Calculated properties

crystal & symmetry & case & method & remark & result & experiment \\
\hline
CaCdC2O6 & R-3 & on the lattice of CaMgC2O6 & evGW0@r²SCAN & - & calculated E$_{gap}$ 7.27 eV & - \\
VMoPtNi & Pmmm & - & MACE-MPA-0 (machine-learned potential) & - & average volume per atom 13.7 Å^3/atom & - \\
MgPt$_{2}$ & Fd$\bar{3}$m & on the lattice of MgNi2 & MACE-MPA-0 (machine-learned potential) & - & compression modulus 583 GPa & - \\
BaPd$_{2}$Ga & R$\bar{3}$m & -1.5% biaxial strain in the (0001) plane & rev-vdW-DF2 & - & density of states within about 0.2 eV of the Fermi energy 0.469 states/eV per atom; avg. Fermi velocity v$_{F}$ 5.051 10⁵ m/s & - \\
TaV$_{5}$C$_{4}$ & P4/m & - & SevenNet-l3i5 (machine-learned potential) & - & E$_{form}$ -0.29 eV atom⁻¹ & - \\
Sc$_{3}$Pd$_{2}$Al$_{4}$ & P$\bar{6}$ & on the lattice of Sc3Pd2In4 & HSE06 hybrid DFT & - & calculated E$_{gap}$ 0.00 eV & - \\
HgF & I4/mmm & - & rev-vdW-DF2 & - & average volume per atom 18.9 Å^3/atom & volume 18.25 Å³/atom (diffraction) \\
AuCl$_{3}$ & P2$_{1}$/c & - & r²SCAN+D3(BJ) & - & cell length a 6.458 angstrom; lattice parameter c 6.328 angstrom; density 4.864 g/cm3; mean nearest-neighbour distance 2.283 angstrom; conventional unit-cell parameter β 112.6 °; shortest Cl nearest-neighbour distance 2.258 angstrom & a = 6.57, b = 11.04, c = 6.44 Å (X-ray cell quoted from Acta Cryst. 11, on the paper's own axes), density 4.67 g/cm³ \\
RuGaCl6 & R-3 & - & DFT (PBEsol) & - & compression modulus 43 GPa & - \\
Ru$_{3}$Ir$_{2}$Cu$_{2}$ & R$\bar{3}$m & - & DFT (PBEsol) & - & density of states within about 0.2 eV of the Fermi energy 0.850 states/eV per atom; G$_{Hill}$ 152.0 GPa; E$_{Hill}$ 387.8 GPa; elastic stiffness c11 578.4 GPa; elastic stiffness c12 182.7 GPa; elastic stiffness c13 147.2 GPa & - \\
Fe$_{3}$Se$_{4}$ & Fd$\bar{3}$m & - & optB86b-vdW & not the ground state; doubtful: it includes the strain energy of another functional's geometry & E$_{form}$ -0.09 eV atom⁻¹ & Fe3Se4 (γ): formation enthalpy -212.1 kJ/mol (298.15 K, direct synthesis calorimetry) \\
SrCuSn & P63/mmc & - & DFT (PBEsol) & - & E$_{form}$ -0.40 eV atom⁻¹ & - \\
Ti$_{5}$WRu$_{4}$ & P4/mmm & - & PET-OMat-S (machine-learned potential) & - & E$_{form}$ -0.59 eV atom⁻¹ & - \\
Cu$_{3}$VS$_{3}$Te & R3m & - & r2SCAN meta-GGA & - & Debye temperature Θ$_{D}$ from the average sound velocity 287.1 K & - \\
HgMnSeTe & P3m1 & - & r2SCAN meta-GGA & - & E$_{form}$ -0.43 eV atom⁻¹ & - \\
CoPt$_{3}$Pd$_{4}$ & C2/m & on the lattice of CoPt3Ni4 & HSE06 hybrid DFT & - & total magnetic moment per atom 0.59 μB/atom & - \\
Al$_{2}$SiSe & R$\bar{3}$m & - & TM & - & average volume per atom 17.9 Å^3/atom & - \\
In$_{7}$GaAs$_{5}$Sb$_{3}$ & R3m & - & PET-MAD-S 1.6 (machine-learned potential) & - & min. optical phonon freq. at Γ (imag. as negative) 20.59 1/cm & - \\
Hf2Sn3S6Se4 & P3m1 & - & DFT-LDA & - & calculated E$_{gap}$ 0.49 eV & - \\
BeHg$_{3}$S$_{4}$ & P$\bar{4}$3m & -1.2% biaxial strain in the (001) plane & M06-SX & - & calculated direct gap E$_{g}$,dir 1.711 eV & - \\
In$_{3}$Se$_{2}$S & P3m1 & - & r²SCAN+D3(BJ) & - & E$_{form}$ -0.69 eV atom⁻¹ & - \\
marcasite RhN$_{2}$ & - & - & DFT (PBEsol) & - & density of states within about 0.4 eV of the Fermi energy 0.445 states/eV per atom & - \\
Hf$_{5}$Ga$_{3}$ & P6$_{3}$/mcm & - & r2SCAN meta-GGA & - & cell length a 7.943 angstrom; lattice parameter c 5.675 angstrom; density 11.80 g/cm3; mean nearest-neighbour distance 2.751 angstrom; shortest Ga nearest-neighbour distance 2.725 angstrom; longest Ga bond length in the first coordination shell 3.312 angstrom & a = 7.962, c = 5.677 Å (diffraction) \\
Na$_{3}$OsS$_{4}$ & I4/mmm & - & r2SCAN meta-GGA & - & density 3.894 g/cm3; mean nearest-neighbour distance 2.514 angstrom; cell length a 7.174 angstrom; lattice parameter c 6.420 angstrom; average distance from the Na site to its first coordination shell 3.030 angstrom & - \\
Rb2CuRhF6 & Fm-3m & - & DFT (PBEsol) & - & calculated E$_{gap}$ 0.66 eV & - \\
epsilon-NbN & P63/mmc & - & r2SCAN meta-GGA & - & cell length a 2.991 angstrom; lattice parameter c 11.18 angstrom; density 8.199 g/cm3; mean nearest-neighbour distance 2.211 angstrom & a = 2.952, c = 11.25 Å (ε (NbN I), hexagonal, X-ray powder diffraction); NbN (cubic, Fm-3m): density 8360 kg/m³ \\
MgGa$_{2}$Te$_{4}$ & Ama2 & - & HSE12 & - & strong-absorption onset (α = 10 μm⁻¹) 2.598 eV; R at 589 nm 26.23 %; 589 nm refractive index 3.094; k at 589 nm 0.127; 193 nm refractive index 2.026; k at 193 nm 2.418 & - \\
Ti$_{3}$Co$_{2}$NiSi$_{3}$ & Cm & - & DFT (PBEsol) & - & E$_{form}$ -0.44 eV atom⁻¹ & - \\
PbSiC2 & Pmm2 & at 0.5 GPa & rev-vdW-DF2 & - & average volume per atom 15.5 Å^3/atom & - \\
InGaAs2 & R-3m & +1.5% biaxial strain in the (11-20) plane & revTPSS & - & density of states within about 0.2 eV of the Fermi energy 0.550 states/eV per atom; avg. Fermi velocity v$_{F}$ 7.495 10⁵ m/s & - \\
Mo$_{4}$Rh$_{8}$Co$_{3}$Ni & Cm & +2% biaxial strain in the (010) plane, other dimensions held & r2SCAN meta-GGA & - & total magnetic moment per atom 0.30 μB/atom & - \\
CrCl2 & P21 & - & PBEsol+DMFT & - & calculated E$_{gap}$ 2.21 eV & - \\